First-principles data

Crystal & Space group & System & Functional & Calculated bandgap [eV] & experiment \\
\hline
tetragonal LiBaBi intermetallic & P4/nmm & - & TPSSh & 0.7 & - \\
perovskite GaLuO3 & Pnma & - & HSE06 hybrid DFT & 5.7 & - \\
orthorhombic FePt3Ni4 intermetallic & Immm & (010) surface plane, 5.6 Å film & HSE06 hybrid DFT & 0.0 & - \\
monoclinic V2Mo5 intermetallic & C2/m & (001) surface plane, 13.6 Å film & HSE06 hybrid DFT & 0.0 & - \\
trigonal Ti2SnO6 (titanium tin oxide) & P-31m & (11-20) surface plane, 10.0 Å film & HSE06 hybrid DFT & 3.9 & - \\
monoclinic Sc8FeCu2 intermetallic & C2/m & (110) surface plane, 4.5 Å film & HSE06 hybrid DFT & 0.0 & - \\
monoclinic Y2NiF8 (yttrium nickel fluoride) & C2/m & (110) surface plane, 16.5 Å film & HSE03 & 5.9 & - \\
orthorhombic BaHg2 intermetallic & Imma & (110) surface plane, 10.8 Å film & DFT-LDA & 0.0 & - \\
monoclinic InGa2Al3P6 (indium gallium aluminum phosphide) & C2 & (100) surface plane, 17.6 Å film & N12-SX & 1.9 & - \\
Co6NiPd & Pmm2 & - & optPBE-vdW & 0.0 & - \\
orthorhombic SrMg2Pt intermetallic & Cmcm & (001) surface plane, 8.1 Å film & HSE06 hybrid DFT & 0.0 & - \\
rhombohedral Hf2AsP (10-10) & R-3m & 5.3 Å film & HSE06 hybrid DFT & 0.0 & - \\
tetragonal Ti2In5 intermetallic & P4/mbm & (100) surface plane, 5.0 Å film & HSE06 hybrid DFT & 0.0 & bulk Ti2In5 (P4/mbm): band gap 0 eV (metallic, no gap) \\
tetragonal Ag2ClBr & I-42d & - & HSE12s & 2.8 & - \\
monoclinic In4S3Se3 & C2 & - & GGA-PBEsol & 0.0 & - \\
monoclinic NbPd intermetallic & C2/m & - & HSE06 hybrid DFT & 0.0 & - \\
Ti & P6/mmm & (10-11) surface, 20.5 Å film & SG4 & 0.0 & bulk Ti (P63/mmc): band gap 0 eV (a metal, no gap) \\
trigonal Co2NiSi3 (cobalt nickel silicide) & P-3m1 & - & HSE06 hybrid DFT & 0.0 & - \\
Fe5Co3Pt2 & P4/mmm & (110) surface, 7.7 Å film & HSE06 hybrid DFT & 0.0 & - \\
YRh4Ga2Al & R-3m & - & HSE06 hybrid DFT & 0.0 & - \\
rhombohedral AlB3N4 & R3m & - & HSE06 hybrid DFT & 4.3 & - \\
SrAu2AgAl2 & P-3m1 & (11-20) surface, 8.8 Å film & HSE12s & 0.0 & - \\
Ag2Zn2TeO6 & C2/m & - & N12-SX & 2.1 & - \\
tetragonal RbKCaH4 (rubidium potassium calcium hydride) & I4mm & - & HSE06 hybrid DFT & 4.5 & - \\
hexagonal Ir2B3 (iridium boride) & P6_3/mmc & (10-10) surface plane, 10.7 Å film & HSE12 & 0.0 & - \\
monoclinic La8Ag2Al intermetallic & C2/m & - & GGA-PBEsol & 0.0 & - \\
orthorhombic Cu2SiSe3 & Cmc2_1 & - & r2SCAN meta-GGA & 0.9 & - \\
hexagonal LaH3O3 (0001) & - & 3.8 Å film & r2SCAN meta-GGA & 5.1 & - \\
monoclinic WNb2S5Se & Cm & 2D slab, 1 layer & r²SCAN+D3(BJ) & 0.0 & - \\
CaPtZnAl2 & I4mm & (100) surface, 12.4 Å film & HSE06 hybrid DFT & 0.0 & - \\
monoclinic TaW2Mo8 intermetallic & C2/m & (001) surface plane, 11.9 Å film & GGA-PBEsol & 0.0 & - \\
monoclinic Ti2Te3 (titanium telluride) & C2/m & (001) surface plane, 17.3 Å film & GGA-PBEsol & 0.0 & - \\